Calculated properties

* SnHf3O8 (P-4m2), at p = 4 GPa: DFT (r2SCAN) relative volume change -1.998 %
* Li6CSe (P-6m2): PET-MAD-S 1.6 (machine-learned potential) compression modulus 35 GPa
* cadmium dichloride, 2D sheet: DFT-LDA lowest zone-center optical phonon frequency (negative if imaginary) 132.0 1/cm
* TaSi5C6 (Pm): BLYP near-Fermi-level density of states (DOS, window half-width ≈ 0.4 eV) 0.212 states/eV per atom
* FeTa2Sc (P4/mmm): DFT-LDA ρ_calc 11.90 g/cc, mean distance to the closest neighbouring atom 2.686 Å, lattice parameter along the a axis 2.984 Å, cell parameter along the c axis 7.250 Å, mean bond length between the Sc site and its 12 nearest neighbours 2.992 Å
* FeNa2O3 (Cmc2_1): DFT (PBEsol) volume per atom 14.0 Å3/atom
* ordered Ga0.5Al0.5P (Cm), uniaxially strained by +1.2% along [010]: DFT (r2SCAN) electron effective mass 0.33 m_0
* SnSSe, 2D sheet: optB88-vdW (remark: doubtful) E_vac − E_CBM 5.62 eV
* SnSi5C6 (P3m1), uniaxially strained by +4.5% along [0001]: HSE06@PBE calculated smallest valence-to-conduction band gap at the same k-point 2.573 eV
* Bi2MnCa (P4/nmm), under +4.5% shear between [110] and [001]: DFT (r2SCAN) (remark: not the ground state) near-Fermi-level density of states (DOS, window half-width ≈ 0.2 eV) 0.541 states/eV per atom, spin polarization near the Fermi level -26.17 %, maximum spin magnetic moment on a single atom 4.130 Bohr magnetons [lab value: unstrained Bi2MnCa (P4/nmm): ordered moment = 3.73 μB (for Mn, 10 K, neutron powder diffraction)]
* GaAlScN3 (Cm): DFT-LDA formation energy from the elements -1.48 eV per atom
* SnW3Se5Te3 (Pm), uniaxially strained by -1.5% along [010]: PBE+D3(BJ) lattice parameter along the a axis 6.275 Å, lattice parameter b 3.389 Å, cell parameter along the c axis 12.94 Å, ρ_calc 8.733 g/cc, mean distance to the closest neighbouring atom 2.600 Å, shortest W–neighbor distance in the first coordination shell 2.523 Å
* GaAlNSb (R3m): DFT-LDA volume per atom 17.6 Å3/atom
* Co8Nb2WTi (P3m1): DFT (PBEsol) formation energy from the elements -0.18 eV per atom
* LiNiLa (P-62m), uniaxially strained by -2.4% along [0001]: PET-MAD-S 1.6 (machine-learned potential) volume per atom 20.1 Å3/atom
* ScSi2NbO8 (I-4m2), -3.6% (110) biaxial strain, out-of-plane dimension fixed: MACE-MPA-0 (machine-learned potential) E(ε) − E(0) 46.27 meV atom⁻¹, mean in-plane stress (negative in compression) -20.50 GPa
* Cs4InNbBr12 (R-3m): SCAN calculated band gap 0.75 eV
* SnZrSr2O6 (P4/m), +2% equibiaxial strain in (001): LAK calculated smallest valence-to-conduction band gap at the same k-point 4.687 eV
* SnGe3Si2N8 (Pm), +0.5% equibiaxial strain in (010): DFT (PBE) calculated band gap 1.85 eV
* ordered NiGe0.5Si0.5 (P2_1/m), uniaxially strained by -2.4% along [100]: CHGNet 0.3.0 (machine-learned potential) E(ε) − E(0) 1.513 meV atom⁻¹, tension-positive uniaxial stress -1.586 GPa
* In4AgNi6Pd (Pmm2): DFT (PBEsol) near-Fermi-level density of states (DOS, window half-width ≈ 0.4 eV) 0.752 states/eV per atom
* manganous oxide (P4_2/mmc): DFT-LDA (remark: not the ground state) total magnetic moment per atom 1.43 μ_B/atom
* ordered CoGe0.5Si0.5 (P2_1), uniaxially strained by +1.5% along [100]: DFT (r2SCAN) lattice parameter along the a axis 4.544 Å, lattice parameter b 4.458 Å, cell parameter along the c axis 4.470 Å, ρ_calc 8.017 g/cc, mean distance to the closest neighbouring atom 2.319 Å, shortest Ge–neighbor distance in the first coordination shell 2.354 Å
* ordered Mg0.25Zn0.75O (P3m1), -3% strain along [0001], no Poisson relaxation: SevenNet-0 (machine-learned potential) E(ε) − E(0) 6.780 meV atom⁻¹, tension-positive uniaxial stress -5.813 GPa